First-principles data

According to HSE06@PBE, wurtzite ZnTe (10-10) (P6_3mc) (film thickness 7.4 Å) has an IP of 5.7 eV. Measurements on ZnTe (cubic) find an ionisation energy of 5.76 eV (298 K, photoelectric threshold).

According to HSE06@PBE, HfZrO4 (100) (P2_1) (film thickness 5.0 Å) has an IP of 8.4 eV.

According to PW91, a (110)-oriented slab of CdSe (t ≈ 9 Å, outermost Se atoms replaced with Te) has an IP of 5.2 eV.

At the DFT (PBEsol) level, Cu4OSe (110) (P-43m) (film thickness 6.6 Å) shows an IP of 5.2 eV.

According to r2SCAN meta-GGA, SnO2 (100) (P4_2/nmc) (film thickness 10.8 Å) has an IP of 7.0 eV. When SnO2 (P42/mnm) is measured, the ionisation energy is 7.9 eV.

At the HSE06@PBE level, a (10-10)-oriented slab of GaAs (t ≈ 10 Å, outermost As atoms replaced with Sb) shows an IP of 4.4 eV.

According to DFT (PBE), the (11-20) surface of In2GaAlN4 (P3m1) (5.1 Å film) has an IP of 5.2 eV.

At the PBE0@PBE level, a 2D sheet of PbF4 (I4/mmm) (thickness of 2 layers) (remark: doubtful: the k-points may have missed a band edge, or a crossing of bands) shows an IP of 13.0 eV.

At the DFT (PBE) level, CsTlClI (110) (P4mm) (film thickness 14.1 Å) shows an IP of 5.0 eV.

According to BLYP+D3, CdSb-type ZnAs (001) (film thickness 11.5 Å) has an IP of 4.3 eV.

At the DFT (PBEsol) level, the (100) surface of Sr2ScVO6 (I4/m) (8.3 Å film) shows an IP of 6.1 eV.

At the RPBE level, the (010) surface of NbVO5 (Cm) (9.3 Å film) shows an IP of 6.5 eV.

According to rev-vdW-DF2, a 2D sheet of PtSSe (P3m1) (1 ML) (remark: doubtful) has an IP of 5.8 eV.

At the HSE06@PBE level, a 2D sheet of Ga8Se7S (Cm) (thickness of 2 layers) (remark: doubtful) shows an IP of 5.8 eV.

At the DFT (PBE) level, a sheet of Mo3SeS5 (remark: doubtful) shows an IP of 5.9 eV.

According to DFT (PBE), a sheet of ZrF2 has an IP of 4.7 eV.

According to HSE06+D3(BJ), the (11-20) surface of CuPt-ordered InGaSb2 (R3m) (4.5 Å film) has an IP of 5.2 eV.

According to PBE+D3(BJ), a sheet of rhombohedral Sb2Se3 (R-3m) (2 layers) has an IP of 5.2 eV. In the lab, Sb2Se3 (orthorhombic, Pbnm setting, Pnma) shows an ionisation energy of 5.13 eV ((100) face, XPS valence band edge and secondary electron cut-off).

At the DFT (PBEsol) level, a (101) film of ZnGa2S4 (about 9 Å thick (on the ordered crystal's own axes)) shows an IP of 6.3 eV.

At the DFT (PBEsol) level, SnGeO4 (100) (Pmn2_1) (film thickness 7.7 Å) shows an IP of 6.7 eV.

According to r2SCAN meta-GGA, In5As2Sb3 (11-20) (R3m) (film thickness 4.5 Å) has an IP of 5.1 eV.

According to PW91, the (001) surface of MgO (Fm-3m) (4.3 Å film) has an IP of 5.3 eV. As measured, MgO (Fm-3m) has an ionisation energy of 6.7 eV (MIES).

At the optB86b-vdW level, a 2D sheet of Pt3SSe5 (Cm) (1 ML) (remark: doubtful) shows an IP of 6.0 eV.

At the RPBE level, a (100)-oriented slab of BaHCl (t ≈ 9 Å, outermost Ba atoms replaced with Sr) shows an IP of 5.7 eV.